DFT results

MACE-MPA-0 (machine-learned potential) predicts that In2S3 (space group R-3c) ((11-20) biaxial strain, ε = -2%) has an average volume per atom of 22.2 Å^3/atom. When unstrained In2S3 (R-3c) is measured, the volume is 21.83 Å³/atom (diffraction).